First-principles data

1. LiBeP (P4/nmm): DFT-HSE06 computed bandgap 1.75 eV
2. HfO2 (P42/nmc): DFT-HSE06 computed bandgap 6.37 eV; vs observed: HfO2 (amorphous): band gap = 5.7 eV (electron energy loss spectroscopy)
3. Hg3ZnS4 (P-43m): evGW0 computed bandgap 1.02 eV
4. MoTeSe (P-3m1, No. 164): r²SCAN+D4 computed bandgap 0.64 eV
5. Ni<sub>3</sub>ZrP<sub>2</sub> (C2/m, No. 12): DFT-HSE06 computed bandgap 0.00 eV
6. GaAgTeS (Cc, No. 9): HSEsol computed bandgap 1.57 eV
7. Sn3As2Te2S4 (R-3m): DFT-HSE06 computed bandgap 0.23 eV
8. VRb<sub>2</sub>O<sub>3</sub> (Cmcm, No. 63): r²SCAN+rVV10 computed bandgap 1.36 eV
9. Cu2BeGeS4 (I-42m): DFT-HSE06 computed bandgap 1.55 eV
10. Ga<sub>2</sub>PbO<sub>4</sub> (Ama2, No. 40): DFT-HSE06 computed bandgap 4.78 eV
11. BiTiO3Br (Pnma): DFT-HSE06 computed bandgap 3.70 eV
12. K2Se2 (P-62m): DFT-HSE06 computed bandgap 1.66 eV
13. Sc<sub>6</sub>N<sub>5</sub> (C2/m, No. 12): r²SCAN+rVV10 computed bandgap 0.00 eV
14. SrZnOSe (P63mc): DFT-HSE06 computed bandgap 3.26 eV
15. MoTa<sub>7</sub>Ba<sub>8</sub>O<sub>16</sub>N<sub>8</sub> (P4mm, No. 99): DFT-HSE06 computed bandgap 1.97 eV
16. GeTe (Pnma): r²SCAN+D4 computed bandgap 0.42 eV; vs observed: GeTe (distorted rock salt, R3m): band gap = 0.6 eV
17. PdSe<sub>2</sub>O<sub>5</sub> (C2/c, No. 15): DD-r²SCANH with spin-orbit coupling computed bandgap 3.84 eV
18. MoHfO<sub>5</sub> (C2/c, No. 15): DFT-HSE06 computed bandgap 3.66 eV
19. PbPa₁₅N₁₆ (Im3̄m), non-spin-polarized: DFT-r2SCAN computed bandgap 0.00 eV
20. Lu4Zr3O12 (P-1): DFT-HSE06 computed bandgap 5.89 eV
21. Zn<sub>2</sub>GeTe<sub>4</sub> (I-4, No. 82): G0W0 with spin-orbit coupling computed bandgap 0.95 eV
22. ZrSnB<sub>2</sub>O<sub>6</sub> (R-3, No. 148): DFT-HSE06 computed bandgap 4.55 eV
23. Pb<sub>8</sub>Te (R-3m, No. 166): DFT-HSE06 computed bandgap 0.00 eV
24. Tb<sub>3</sub>Se<sub>2</sub> (R-3m, No. 166): r²SCAN+rVV10 (remark: 4f levels left out) computed bandgap 0.00 eV